Ru6Al5Sn (Cmmm) / DFT-PBEsol / volume 13.7 Å³/atom
1T-VTe$_{2}$, biaxial ε$_{∥}$ = +1.5%, (0001) plane / rev-vdW-DF2 / volume 25.0 Å³/atom; vs experiment: unstrained VTe2 (C2/m): volume 24.47 Å³/atom (diffraction)